{"compound": "tetragonal Sn₂GeC", "space_group": "P-4m2, no. 115", "system": "(001) plane strained biaxially by +1%", "method": "r2SCAN", "atomic volume [Å³/atom]": 22}
{"compound": "tetragonal LiAgO (lithium silver oxide)", "space_group": "P-42m, no. 111", "method": "SevenNet-0 (machine-learned potential)", "isotropic shear modulus μ (Hill approximation) [GPa]": 3.73, "E_VRH [GPa]": 10.93, "single-crystal elastic constant C11 [GPa]": 53.22, "single-crystal elastic constant C12 [GPa]": 50.54, "single-crystal elastic constant C13 [GPa]": 47.00, "single-crystal elastic constant C33 [GPa]": 50.47}
{"compound": "PtHfSe₃Te", "system": "freestanding sheet, strained +0.8% along both in-plane axes", "method": "PBEsol", "remark": "doubtful", "density of states within about 0.2 eV of the Fermi energy [states/eV per atom]": 0.144}
{"compound": "monoclinic Sn₂GeSiO₈", "space_group": "Pm, no. 6", "system": "(001) plane strained biaxially by +0.75%", "method": "LDA", "directional harmonic mean hole mass ⟨1/m_h*⟩⁻¹ [m₀]": 1.486}
{"compound": "monoclinic Hg₂P₃Cl", "space_group": "C2/c, no. 15", "system": "uniaxial strain ∥ [100]: +0.8%", "method": "PBEsol", "calculated minimum direct band gap [eV]": 1.557}
{"compound": "Li2NbSe2", "space_group": "P-4m2", "system": "+0.8% biaxial strain in the (001) plane", "method": "PBEsol", "atomic volume [Å³/atom]": 20}
{"compound": "monoclinic GeSiCSn", "space_group": "Cm, no. 8", "system": "(001) plane strained biaxially by -3%", "method": "PET-MAD-S 1.6 (machine-learned potential)", "strain energy per atom [meV/atom]": 18.53, "mean in-plane stress σ_∥ (positive = tensile) [GPa]": -5.585}
{"compound": "hexagonal AlBNSb", "space_group": "P-6m2, no. 187", "method": "PBE+D3(BJ)", "remark": "doubtful", "single-crystal elastic constant C44 [GPa]": 15.95, "Poisson's ratio (Voigt–Reuss–Hill average)": 0.262}
{"compound": "2H-MnBaO₃", "space_group": "P6₃/mmc, no. 194", "system": "(10-10) plane strained biaxially by +2%", "method": "PBEsol", "remark": "not the ground state", "lattice parameter c [Å]": 4.949, "density ρ [g/cm³]": 5.736, "mean nearest-neighbour distance [Å]": 2.092, "minimum distance from Mn to its nearest neighbors [Å]": 1.909, "maximum first-shell bond length around manganese [Å]": 1.912, "out-of-plane strain ε_⊥ for the (10-10) orientation [%]": -1.060, "experiment": "unstrained MnBaO3 (hexagonal, P63/mmc): a = 5.694, c = 4.806 Å; unstrained MnBaO3 (β, hexagonal, P63/mmc): density = 6.11 g/cm³ (X-ray density)"}
{"compound": "trigonal GaInNAs", "space_group": "P3m1, no. 156", "method": "PBEsol", "formation energy from the elements [eV atom⁻¹]": 0.2}
{"compound": "orthorhombic intermetallic HfZr₂TaMo₂", "space_group": "Imm2, no. 44", "system": "(001) plane strained biaxially by +1.5%", "method": "PBEsol", "maximum first-shell bond length around zirconium [Å]": 3.192, "out-of-plane strain ε_⊥ for the (001) orientation [%]": -1.724}
{"compound": "rhombohedral AlInSbAs", "space_group": "R3m, no. 160", "system": "at the lattice parameters of InGaSbAs", "method": "PET-MAD-S 1.6 (machine-learned potential)", "remark": "without LO-TO splitting", "highest optical phonon frequency at Γ [1/cm]": 314}
{"compound": "monoclinic Sn₃GeSi₂N₈", "space_group": "Pm, no. 6", "system": "uniaxial strain ∥ [001]: -1%", "method": "PBEsol+D3", "remark": "doubtful", "directional harmonic mean hole mass ⟨1/m_h*⟩⁻¹ [m₀]": 3.457}
{"compound": "tetragonal In₃GaAl₂Sb₆ (indium gallium aluminum antimonide)", "space_group": "P-4m2, no. 115", "system": "(001) plane strained biaxially by -1%", "method": "MACE-MPA-0 (machine-learned potential)", "strain energy per atom [meV/atom]": 1.132, "mean in-plane stress σ_∥ (positive = tensile) [GPa]": -0.556}
{"compound": "rhombohedral Ge₃Ga₂Te₆", "space_group": "R3m, no. 160", "system": "(0001) plane strained biaxially by +2%", "method": "rev-vdW-DF2", "out-of-plane strain ε_⊥ for the (0001) orientation [%]": -2.281}
{"compound": "trigonal LuScF₆ (lutetium scandium fluoride)", "space_group": "P-3m1, no. 164", "method": "SevenNet-l3i5+D3(BJ) (machine-learned potential)", "isotropic shear modulus μ (Hill approximation) [GPa]": 46.74, "E_VRH [GPa]": 121.0, "single-crystal elastic constant C11 [GPa]": 168.7, "single-crystal elastic constant C12 [GPa]": 62.71, "single-crystal elastic constant C13 [GPa]": 27.04, "single-crystal elastic constant C33 [GPa]": 333.6}
{"compound": "tetragonal LaOF", "space_group": "P4/nmm", "system": "-2.4% uniaxial strain along [110]", "method": "PBE+D3", "atomic volume [Å³/atom]": 16, "experiment": "unstrained LaOF (P4/nmm): volume = 16.32 Å³/atom (diffraction)"}
{"compound": "trigonal TiPBr", "space_group": "P3m1, no. 156", "system": "(0001) plane strained biaxially by -0.5%", "method": "PBE+D3(BJ)", "unit cell dimension a [Å]": 3.473, "lattice parameter c [Å]": 5.903, "density ρ [g/cm³]": 4.275, "mean nearest-neighbour distance [Å]": 2.479, "minimum distance from Ti to its nearest neighbors [Å]": 2.379, "maximum first-shell bond length around titanium [Å]": 2.678}
{"compound": "monoclinic GeSn₅N₈", "space_group": "Pm, no. 6", "method": "PBE", "remark": "doubtful: the gap is so narrow that the bands may be inverted", "CBM effective mass [m₀]": 0.11}
{"compound": "GdCo3B2", "space_group": "P6/mmm", "system": "+3% uniaxial strain along [0001]", "method": "PBEsol", "calculated VBM–CBM gap [eV]": 0.0}
{"compound": "tetragonal CdScAlTe₄ (cadmium scandium aluminum telluride)", "space_group": "I-4, no. 82", "method": "SevenNet-l3i5 (machine-learned potential)", "atomic volume [Å³/atom]": 35}
{"compound": "Ga", "space_group": "Cmce", "method": "PBEsol", "density of states within about 0.2 eV of the Fermi energy [states/eV per atom]": 0.219}
{"compound": "cubic Sr₂HfZrO₆ (strontium hafnium zirconium oxide)", "space_group": "Fm-3m, no. 225", "system": "at p = 10 GPa", "method": "PET-OMAD-S+D3(BJ) (machine-learned potential)", "atomic volume [Å³/atom]": 13}
{"compound": "trigonal Ga₂AlN₃ (gallium aluminum nitride)", "space_group": "P3m1, no. 156", "system": "ordering with P3m1 symmetry, 33% of pairs unlike", "method": "PET-OMat-S (machine-learned potential)", "formation energy from the elements [eV atom⁻¹]": -0.8}